Formula; Space group; System; experimental value; Method; Remark; Result
(100) cubic GeTe surface; -; thickness t = 17.9 Å; bulk GeTe (R3m): optical gap = 0.8 eV (crystalline, approximate absorption edge, probably Burstein-shifted above the true gap); WC; doubtful: the cells may differ in a second way, such as a distortion that only some of them made, so their differences needn't come from the stated change; computed VBM–CBM gap 0.51 eV
PtPdSi2; P21/m; (010) surface, 5.3 Å film; -; PET-MAD-S 1.6 (machine-learned potential); -; surface formation energy 1.50 J/m²
Sn2PtSSe5; Cm; sheet, 1 layer; -; DFT-LDA; doubtful; VBM depth below vacuum 6.26 eV
Sn₂GeSSe₅; Cm; 2D sheet, 1 layer thick; -; PBE+D3(BJ); -; computed smallest valence-to-conduction band gap at the same k-point 0.482 eV
L10 PdPt; -; neutral Pt-on-Pd antisite defect, Pt-rich limit, 32-atom supercell; -; DFT (PBEsol); -; defect formation enthalpy ΔHf -0.05 eV
MnAu₂; I4/mmm; -; ordered moment = 3 μB (CaC2 type, for Mn); DFT (PBEsol); -; "D(E) averaged from about 0.4 eV below to about 0.4 eV above EF 0.360 states/eV per atom; spin polarization around the Fermi energy -6.59 %; largest atomic spin magnetic moment 3.825 μB"
CdSn₅O₆; Pmm2; 2D sheet, 2 ML; -; rVV10; doubtful; conduction band minimum below the vacuum level 3.49 eV
CaFe2Si4O12; C2; N substituting for O (site 5 of 6), 1 in 24; -; hybrid DFT (HSE06); not the ground state; "computed widest band gap in the vicinity of the Fermi level 2.181 eV; computed electronic gap between occupied and empty levels 2.181 eV; net spin magnetisation per cell 19 μB; largest atomic spin magnetic moment 4.081 μB"
La2GaAlO6; I4/m; (100) surface, 10.8 Å film; -; HSE06@PBE; -; conduction band minimum below the vacuum level 2.37 eV
InAs; -; -; volume = 27.79 Å³/atom (diffraction); PBE+D3(BJ); -; atomic volume 28.8 Å³/atom
monoclinic AlNbO₄; C2/m; -; -; DFT (PBE); -; atomic volume 12.1 Å³/atom
TaW2; Fmmm; (001) surface, 20.2 Å film; -; DFT (PBEsol); -; "average distance from each atom to its closest neighbor 2.716 Å; slab thickness between the outermost nuclei 17.92 Å; shortest nearest-neighbor distance 2.700 Å"
CaTe₂; Pa3̄; -; -; SevenNet-0 (machine-learned potential); -; enthalpy of formation -1.03 eV per atom
SnGe; P63/mmc; (10-10) surface, 10.7 Å film; -; PET-OMat-S (machine-learned potential); -; surface formation energy 0.37 J/m²
Mg2CdZnO4; P3m1; (11-20) surface, 8.2 Å film; -; SevenNet-l3i5 (machine-learned potential); -; surface formation energy 0.92 J/m²
CoNi2Si6; P-3m1; Au substituting for Co, 1 in 4; -; DFT (PBE); doubtful; substitution energy 2.90 eV
ZrTiO4; Pmma; -; -; rigid-ion Morse (force field); -; atomic volume 13.0 Å³/atom
(110) Li₄NH surface; I4₁/a; thickness t = 5.1 Å; -; LAK; -; VBM depth below vacuum 3.39 eV
Ni₃Fe; I4/mmm; -; -; DFT (PBEsol); -; "a-axis lattice constant 3.488 Å; length of lattice vector c 6.969 Å"
(112̄0) Li₅Cl₃Br₂ surface; R3̄m; thickness t = 7.2 Å; -; DFT-LDA; -; "average distance from each atom to its closest neighbor 2.367 Å; slab thickness between the outermost nuclei 5.894 Å; shortest nearest-neighbor distance 2.308 Å"
TaNbW₂Mo₂; Amm2; -; -; DFT (PBE); doubtful: it includes the strain energy of another functional's geometry; enthalpy of formation -0.05 eV per atom
BaCa2F6; P-3m1; (10-10) surface, 14.0 Å film; -; HSE06@PBE; -; computed VBM–CBM gap 7.55 eV
WNi4; I4/m; (001) surface, 7.1 Å film; -; DFT (PBEsol); -; E_vac − EF 4.90 eV
Mn₂SbPSe₆; R3; 2D sheet, 1 layer thick; -; DFT-LDA; doubtful: it includes the strain energy of another functional's geometry; enthalpy of formation -0.03 eV per atom